Simulation summary

Rh<sub>2</sub>BaGe<sub>2</sub> in I4/mmm
functional: HISS
theoretical VBM–CBM gap: 0.00 eV

TiTa8 in I4/mmm
functional: HSEsol
theoretical VBM–CBM gap: 0.00 eV

IrW in P4/mmm, (110) surface, 5.8 Å film
functional: HSE06
theoretical VBM–CBM gap: 0.00 eV

Al<sub>3</sub>PtNb<sub>2</sub> in P6<sub>3</sub>/mmc
functional: HSE06
theoretical VBM–CBM gap: 0.00 eV

ZrBaN<sub>2</sub> in P4/nmm, (100) surface, 8.3 Å film
functional: HSE12s
theoretical VBM–CBM gap: 2.08 eV
observed: bulk ZrBaN2 (P4/nmm): band gap = 1.97 eV (polycrystal, optical absorption edge)

BiLaTe in Pnma, (100) surface, 4.0 Å film
functional: HSE12s
theoretical VBM–CBM gap: 0.00 eV

Pd<sub>4</sub>SrSi<sub>4</sub> in I4/m
functional: HSE06
theoretical VBM–CBM gap: 0.00 eV

ZnRh<sub>4</sub>Sc<sub>3</sub> in R-3m, (10-10) surface, 3.8 Å film
functional: HSE06
theoretical VBM–CBM gap: 0.00 eV

Pb<sub>5</sub>S<sub>3</sub>SeTe in Imm2, (100) surface, 8.5 Å film
functional: HSE06
theoretical VBM–CBM gap: 1.10 eV

Au<sub>8</sub>Pd<sub>2</sub>Y in C2/m
functional: HSE06
theoretical VBM–CBM gap: 0.00 eV

CoRuTa<sub>2</sub>Si<sub>2</sub> in R-3m
functional: PBEsol
theoretical VBM–CBM gap: 0.00 eV

thorium disilicide (ThSi<sub>2</sub>) in P6/mmm, (11-20) surface, 12.3 Å film
functional: GAM
theoretical VBM–CBM gap: 0.00 eV
observed: bulk ThSi2 (β, P6/mmm): band gap = 0 eV (a metal, no gap)

SiGe3 in I-42d
functional: PBEsol
theoretical VBM–CBM gap: 0.43 eV

post-perovskite calcium iridate
functional: r2SCAN-L
theoretical VBM–CBM gap: 0.00 eV
observed: band gap = 0.34 eV (post-perovskite, resistivity)

Cu<sub>4</sub>Ni in I4/mmm, (101) surface, 5.0 Å film
functional: HISS
theoretical VBM–CBM gap: 0.00 eV
observed: bulk Cu0.8Ni0.2 (alloy): band gap = 0 eV (metallic, no gap)

Cd<sub>3</sub>Mg<sub>2</sub>Se<sub>2</sub>Te<sub>3</sub> in Cm, (010) surface, 4.5 Å film
functional: HSE06
theoretical VBM–CBM gap: 3.15 eV

SnAgSc in P-6m2, (11-20) surface, 4.7 Å film
functional: PBEsol
theoretical VBM–CBM gap: 0.00 eV

MnPdLaGe<sub>2</sub> in I-4m2, (100) surface, 4.2 Å film
functional: HSE06
theoretical VBM–CBM gap: 0.00 eV

beta-CuRbC<sub>2</sub>
functional: PBEsol
theoretical VBM–CBM gap: 1.70 eV

Ga2AlP3 in C2
functional: HSE06@PBE
theoretical VBM–CBM gap: 2.28 eV

Ga<sub>5</sub>HfMg<sub>2</sub> in I4/mmm, (100) surface, 4.0 Å film
functional: HISS
theoretical VBM–CBM gap: 0.00 eV

AlCuFeTi in F-43m
functional: HSE06
theoretical VBM–CBM gap: 0.00 eV

Al<sub>3</sub>Ru<sub>6</sub>TaTi<sub>2</sub> in P-3m1, (10-10) surface, 3.7 Å film
functional: HSE06
theoretical VBM–CBM gap: 0.00 eV

Sc<sub>3</sub>Te<sub>2</sub>Se<sub>2</sub> in C2/m
functional: r2SCAN
theoretical VBM–CBM gap: 0.00 eV

CuFeHf<sub>2</sub> in P4/mmm, (110) surface, 6.6 Å film
functional: HSE12
theoretical VBM–CBM gap: 0.00 eV

Al<sub>2</sub>BP<sub>2</sub>As in P3m1, (11-20) surface, 3.7 Å film
functional: r2SCAN
theoretical VBM–CBM gap: 1.97 eV

Sn<sub>2</sub>CdPbSe<sub>4</sub> in C2/m
functional: PBEsol
theoretical VBM–CBM gap: 0.18 eV

Heusler AlNi<sub>2</sub>Sc
functional: PBEsol+DMFT
theoretical VBM–CBM gap: 0.00 eV

In10AlGaP12 in Cm
functional: DSH
theoretical VBM–CBM gap: 1.58 eV

Sn<sub>2</sub>NiBa in R-3m, (11-20) surface, 6.5 Å film
functional: HSE06
theoretical VBM–CBM gap: 0.00 eV

Zr2Ge in P-62m, (10-10) surface, 19.2 Å film
functional: optB86b-vdW
theoretical VBM–CBM gap: 0.00 eV

Sn<sub>2</sub>Zn<sub>2</sub>Ag<sub>3</sub>CuS<sub>8</sub> in P1
functional: revM06
theoretical VBM–CBM gap: 2.64 eV